crystal & symmetry & case & theory & remark & V/N [Å³/atom] & lab value \\
\hline
Mo1 S3 Se1 W1 & #156 & - & rev-vdW-DF2 & - & 18.8 & - \\
ordered RbBr$_{0.75}$Cl$_{0.25}$ & #221 & - & GGA-PBE & - & 41.9 & - \\
S2 Se1 Zn3 & #156 & - & LDA & - & 19.6 & - \\
F1 P1 W1 & #187 & P = 1 GPa & PBE+D3(BJ) & - & 14.5 & - \\
AlH3 & R-3c & +1% uniaxial strain along [0001] & r²SCAN & - & 8.3 & unstrained AlH3 (Pnnm): volume = 9.52 Å³/atom (293 K, diffraction) \\
Sn1 Ti3 & #221 & - & revPBE & - & 18.4 & - \\
δ2-molybdenum mononitride & - & - & GGA-PBEsol & - & 9.9 & MoN (P63mc): volume = 10.01 Å³/atom (diffraction) \\
Co4 Hf1 Si4 Zr1 & #65 & - & SevenNet-0 (machine-learned potential) & - & 13.5 & - \\
Al2 Bi1 P1 & #156 & biaxial ε$_{∥}$ = +1.6%, (11$\bar{2}$0) plane & SevenNet-0 (machine-learned potential) & - & 26.5 & - \\
ordered TiSi$_{0.5}$Ge$_{0.5}$ & #47 & - & PET-OMat-S (machine-learned potential) & - & 15.5 & - \\
Ba1 Ca1 Hf2 O6 & #25 & P = 2 GPa & GGA-PBEsol & - & 14.0 & - \\
Pb1 S3 Si1 & #161 & ε_[0001] = -1%, uniaxial & GGA-PBEsol & - & 26.6 & - \\
gallium(III) nitride (GaN) & - & ε_[1$\bar{1}$00] = -1.2%, uniaxial & PET-OMAD-S (machine-learned potential) & - & 11.3 & unstrained GaN (P63mc): volume = 11.52 Å³/atom (diffraction) \\
As1 Cd1 P1 Ti1 & #160 & biaxial ε$_{∥}$ = -2%, (0001) plane & GGA-PBEsol & - & 23.8 & - \\
Br6 K3 P1 & #225 & P = 1 GPa & PET-OMAD-S (machine-learned potential) & - & 32.9 & - \\
Fe4 O9 Ta2 & #165 & biaxial ε$_{∥}$ = +1.5%, (0001) plane & GGA-PBE & - & 11.4 & - \\
Ru3 Si3 V1 Zr2 & #38 & - & GGA-PBEsol & - & 14.8 & - \\
C3 Ge1 Si3 Sn1 & #156 & biaxial ε$_{∥}$ = +1.5%, (0001) plane & PET-OMAD-S (machine-learned potential) & - & 14.2 & - \\
tausonite (strontium titanium oxide) & - & - & WC & - & 11.9 & volume = 11.85 Å³/atom (diffraction) \\
TaZrRuN3 & P-6 & - & GGA-PBEsol & - & 11.3 & - \\
zirconium oxide (ZrO$_{2}$) & #29 & ε_[001] = +2.25%, uniaxial & GGA-PBE & - & 11.7 & unstrained ZrO2 (Pca21): volume = 11.28 Å³/atom (diffraction) \\
thortveitite-type manganese(II) pyrovanadate & - & - & r²SCAN & - & 12.4 & volume = 12.85 Å³/atom (diffraction) \\
In3GaN4 & Cm & Cm order with 46% unlike pairs & GGA-PBEsol & doubtful: it relaxed to a cell whose proportions differ from the given one's by over 8% & 14.4 & - \\
Ag3 Cu3 Sn2 & #25 & biaxial ε$_{∥}$ = -0.75%, (100) plane & GGA-PBE & - & 17.0 & - \\